r²SCAN+rVV10 run on KBa2BiI2 (space group P-3m1) finished: volume = 45 Å³ per atom
r²SCAN+rVV10 run on Pd6Ge2Bi (space group P-62m) finished: magnetic moment = 0.0 μB per atom
r2SCAN run on Pd2HfSe2 (space group P-3m1) finished: formation energy = -0.6 eV per atom
HSE06 run on AlGaGdLuO6 (space group I4_1/a) (remark: without LO-TO splitting) finished: highest zone-center phonon = 795 cm⁻¹
HSE06+D3 run on Al3Bi3Se13W2 (space group P312), spin-paired calculation finished: theoretical least direct gap = 1.24 eV, density = 6.81 g/cm³
DD-RSH-CAM with spin-orbit coupling run on GeLu7Nb7O32W (space group P2) finished: theoretical band gap = 3.5 eV
r2SCAN run on BaAl4 (space group Cmcm) finished: shear modulus = 40 GPa, Young's modulus = 97 GPa
r2SCAN run on Ac3Cu4Si4 (space group P-4m2) finished: bulk modulus = 88 GPa
r2SCAN run on IrNiP (space group F-43m) finished: density = 11.98 g/cm³, energy above competing phases = -21 meV/atom, cohesive energy = 5.56 eV/atom, states at Fermi level = 0.50 per eV per atom
r2SCAN run on Co4Pt (space group I4/m) finished: formation energy = 0.0 eV per atom
r²SCAN+U run on MnMo5O36Y18 (space group P-3) (remark: the magnetic order is undecided) finished: largest atomic moment = 4.31 μB, magnetisation = 0.10 T, lead of parallel spins over the best other order = -1 meV per magnetic atom
r²SCAN+rVV10 run on (311) zinc-blende InP surface (space group F-43m) (remark: may be polar) finished: surface energy = 1.0 J/m²; vs measured: InP (F-43m): surface energy = 0.86 J/m² ((110) face, fracture surface energy)
HSE06 run on GaRbTe2 (space group I4/mcm) finished: theoretical least direct gap = 1.87 eV, theoretical band gap with spin-orbit coupling = 1.27 eV
r²SCAN+U run on AlCaFeO5Pb (space group P2_12_12_1) finished: formation energy = -2.4 eV per atom
r2SCAN run on Nb9O (space group P-3m1), (10-10) surface finished: surface energy = 2.2 J/m²
r²SCAN+rVV10 run on Li2ZnSnSe4 (space group I-4) finished: magnetic moment = 0.0 μB per atom
r2SCAN run on Ac2PS (space group R-3m) finished: density = 7.17 g/cm³, energy above competing phases = -8 meV/atom, cohesive energy = 5.44 eV/atom, states at Fermi level = 0.34 per eV per atom
r2SCAN run on Hf2TaW2C5 (space group P3m1) finished: shear modulus = 209 GPa, Young's modulus = 515 GPa
an estimate of Ce³⁺'s light (r²SCAN+U ΔSCF and a learned potential's force constants) run on CaFe2O4-type O4Sc2Sr finished: estimated Stokes shift of Ce³⁺ = 0.28 eV, estimated width of each of Ce³⁺'s two emission bands at 300 K = 219 meV
r²SCAN+rVV10 run on BaTm2Te4 (space group Pnma) (remark: 4f levels left out) finished: theoretical band gap = 1.0 eV
band alignment in G0W0 (on r²SCAN's bands) run on (100) Nb5O30V7 surface (space group Pm) (remark: a learned potential puts a cut that couldn't be used 0.18 J/m² lower) finished: ionisation energy by G0W0 = 9.84 eV, electron affinity by G0W0 at the most stable face = 6.73 eV
SCAN run on Al4OsRu5Ti2 (space group P-3m1) finished: magnetic moment = 0.0 μB per atom
LDA against the same mixture relaxed again run on AgBaCu4 (space group Cmmm), compare: mixture finished: energy in LDA above the mixture of its competing phases = 82 meV per atom
r²SCAN+U run on Hg2Ti3Ta2O13 (space group C2/c), (100) surface finished: ionization energy = 7.1 eV